We ran LDA on Ti₃Pd₃GeSi₂ in P-62m and found that its ΔE_f is -0.84 eV per atom. When L12 Ni3Ge in Pm-3m is calculated with PET-OMat-S (machine-learned potential), the ΔE_f is -0.28 eV per atom. As measured, it has a formation enthalpy of -117 kJ/mol, or -0.303 eV/atom. When TiPtAl₂ in Pmn2₁ is calculated with PBE (remark: doubtful: it includes the strain energy of another functional's geometry), the ΔE_f is -0.68 eV per atom. When tungsten(VI) oxide (WO₃) in P2₁/c is calculated with PBEsol, the ΔE_f is -2.21 eV per atom. Experimentally, WO3 (yellow, P21/c) has a formation enthalpy of -840 kJ/mol (298 K). We ran rev-vdW-DF2 on Ge4SSe2Te in Pm and found that its ΔE_f is -0.22 eV per atom. When cubic Ca₃PCl₃ is calculated with PBE (remark: doubtful: it includes the strain energy of another functional's geometry), the ΔE_f is -2.05 eV per atom. When ordered GeS₀.₅Se₀.₅ in R-3m is calculated with r2SCAN+rVV10, the ΔE_f is -0.19 eV per atom. We ran PBEsol on LiScZr2O6 in C2/m and found that its ΔE_f is -3.16 eV per atom. When ordered In₀.₄Al₀.₄Ga₀.₂N in C2 is calculated with PBEsol, the ΔE_f is -0.70 eV per atom. We ran PBE on Sr₃Zr₂HfO₉ in P4/mmm and found that its ΔE_f is -3.31 eV per atom. When CeIr₅ in P6/mmm is calculated with PBEsol, the ΔE_f is -0.28 eV per atom. When La₂TiFeO₆ in P4/mmm is calculated with optB88-vdW (remark: doubtful: it includes the strain energy of another functional's geometry), the ΔE_f is -3.30 eV per atom. We ran PBE on ordered CaTe₀.₇₅Se₀.₂₅ in Pm-3m and found that its ΔE_f is -1.72 eV per atom. We ran r²SCAN on ordered Sn₀.₅Ge₀.₅O₂ in F-43m and found that its ΔE_f is -1.49 eV per atom. We ran PBE on SrAl2ZrO6 in R32 and found that its ΔE_f is -2.95 eV per atom. We ran LDA on ordered ReS₁.₅Te₀.₅ in P3m1 (remark: doubtful: it includes the strain energy of another functional's geometry) and found that its ΔE_f is -0.30 eV per atom. We ran LDA on BiVTe₄ in P2/m (remark: doubtful: it includes the strain energy of another functional's geometry) and found that its ΔE_f is -0.14 eV per atom. When PtFe in Pm-3m is calculated with PBEsol (remark: not the ground state), the ΔE_f is -0.01 eV per atom. Experiment gives PtFe (P4/mmm) a formation enthalpy of -45.9 kJ/mol, or -0.238 eV per atom (give or take 0.02). We ran LDA on ordered MgSnS₁.₅Se₀.₅ in Pm (remark: doubtful: it includes the strain energy of another functional's geometry) and found that its ΔE_f is -0.94 eV per atom. When MgLu₄Ni in F-43m is calculated with PBE, the ΔE_f is -0.22 eV per atom. We ran PBE+D3(BJ) on ordered W₀.₂₅Mo₀.₇₅SSe in Pm and found that its ΔE_f is -0.82 eV per atom. When ordered Ta₀.₅Nb₀.₅As₀.₅Sb₀.₅ in Pc is calculated with PET-OMat-S (machine-learned potential), the ΔE_f is -0.24 eV per atom. We ran SevenNet-0 (machine-learned potential) on Zn2SSe in R-3m and found that its ΔE_f is -0.45 eV per atom. We ran PET-MAD-S 1.6+D3(BJ) (machine-learned potential) on Ca3SSe2 in P-6m2 (P-6m2 order with 19% unlike pairs) and found that its ΔE_f is -2.36 eV per atom.